First-principles data

Crystal; Space group; Case; Functional; Remark; Result; observed
Si5Ge3; P-43m; -; HSEsol; -; theoretical band gap E_g 1.0 eV; -
YCd3; Fm-3m; at 4 GPa; optB88-vdW; -; V/N 22 Å³ per atom; YCd3 (Fm-3m) at ambient pressure: volume 25.45 Å³/atom (diffraction)
HfPtTe4; P2/m; -; rev-vdW-DF2; -; E_form -0.5 eV/atom; -
MgCdGe2P4; I-4; +2.4% biaxial strain in the (001) plane; DFT-PBEsol; -; "direction-averaged hole mass m_h (harmonic mean) 0.230 m_e; total energy per atom referenced to zero strain 6.340 meV atom⁻¹; ⟨σ_∥⟩ (tension positive) 1.906 GPa"; -
NbW2MoS8; Pmm2; +2% biaxial strain in the (010) plane; r²SCAN+D3(BJ); -; "unit cell dimension a 3.277 Å; b-axis lattice constant 12.13 Å; length of lattice vector c 5.679 Å; calculated density 5.982 g/cc; average distance from each atom to its closest neighbor 2.425 Å; shortest bond length from S to its first coordination sphere 2.414 Å"; -
Sb2S3; R-3m; -1.5% biaxial strain in the (0001) plane; PET-OMAD-S+D3(BJ) (machine-learned potential); -; V/N 22 Å³ per atom; unstrained Sb2S3 (Pnma): volume 24.38 Å³/atom (293 K, diffraction)
TiNbSi2; Cmmm; +1.2% biaxial strain in the (001) plane; LAK; -; "density of states within about 0.2 eV of the Fermi energy 0.441 states/eV per atom; total energy per atom referenced to zero strain 2.720 meV atom⁻¹; ⟨σ_∥⟩ (tension positive) 2.388 GPa"; -
Y3ScAu4; Im-3m; -; PET-OMat-S (machine-learned potential); -; V/N 23 Å³ per atom; -
InAl2As2Sb; Imm2; -2% uniaxial strain along [001]; DFT-PBEsol; -; V/N 26 Å³ per atom; -
FeMn2CSn; P4/mmm; -; revTPSS; -; E_form -0.1 eV/atom; -
rhombohedral LaAlO3; R-3c; +3% biaxial strain in the (11-20) plane, other dimensions held; CHGNet 0.3.0+D3(BJ) (machine-learned potential); -; "total energy per atom referenced to zero strain 24.27 meV atom⁻¹; ⟨σ_∥⟩ (tension positive) 11.29 GPa"; -
AlGaO3; R3c; +2.4% biaxial strain in the (0001) plane; WC; -; m_e* 0.32 m_e; -
Sn3GeO8; C2/m; +4.5% biaxial strain in the (010) plane, other dimensions held; DFT-PBEsol; doubtful: the gap is so narrow that the bands may be inverted; m_e* 0.14 m_e; -
SnSi7; Amm2; +2% biaxial strain in the (001) plane, other dimensions held; DFT (r2SCAN); -; "average distance from each atom to its closest neighbor 2.411 Å; shortest bond length from Sn to its first coordination sphere 2.535 Å; maximum distance from Sn to its first-shell neighbors 2.567 Å"; -
VAsCl; -; sheet; HSEsol; -; magnetic moment 0.4 μB per atom; -
CsNdTi2O6; P4/mmm; -; HSE03; -; max. atomic spin moment m_s 2.837 μ_B; -
TaSbO5; Pm; -; HSE06@PBE; -; theoretical band gap E_g 2.7 eV; -
ZrSn2GeSi2N8; Pm; -4.5% uniaxial strain along [001]; DFT (LDA); -; "total energy per atom referenced to zero strain 3.777 meV atom⁻¹; uniaxial stress (tension positive) -1.448 GPa"; -
body-centered cubic W; -; -; LAK; -; bulk modulus K 307 GPa; bulk modulus 311 GPa (293 K)
HfO2; P42/mnm; on the lattice of TiO2; DFT-PBEsol; -; m_e* 0.55 m_e; -
CdCl2; R-3m; -; r²SCAN+rVV10; -; E_form -1.4 eV/atom; formation enthalpy -391 kJ/mol (298 K)
Be4I5Br3; P1; -1.5% biaxial strain in the (001) plane; GLLB-SC; -; m_e* 0.89 m_e; -
NdAu2Sn2; I4/mmm; -; MACE-MPA-0 (machine-learned potential); -; V/N 25 Å³ per atom; -
Hf2SnSiO8; I-4m2; -4.5% biaxial strain in the (110) plane, other dimensions held; DFT (r2SCAN); -; m_e* 0.62 m_e; -
Ti2SiGe; Pmmm; -1% biaxial strain in the (001) plane; DFT (LDA); -; theoretical band gap E_g 0.0 eV; -
Mg10ZnAs; Amm2; -; SevenNet-l3i5 (machine-learned potential); doubtful: it relaxed to a cell whose proportions differ from the given one's by over 8%; V/N 22 Å³ per atom; -
WMoTe4; P-6m2; -; PBE0@PBE; -; theoretical min. direct gap 2.029 eV; -
Ag2MnV3O8; R3m; -; hybrid DFT (HSE06); not the ground state; max. atomic spin moment m_s 4.492 μ_B; -
CuPt-ordered In2PAs; -; -; MACE-MPA-0 (machine-learned potential); -; V/N 28 Å³ per atom; -
MgCd5O6; Cm; -; DFT-PBE; -; average Cd-site bond length (4 nearest neighbors) 2.227 Å; -
ZrN; P63/mmc; -1.5% biaxial strain in the (0001) plane, other dimensions held; DFT (r2SCAN); -; density of states within about 0.2 eV of the Fermi energy 0.267 states/eV per atom; -
alpha-GaPO4; P3121; -; BLYP; doubtful: it includes the strain energy of another functional's geometry; E_form -2.1 eV/atom; formation enthalpy -1413 kJ/mol (trigonal)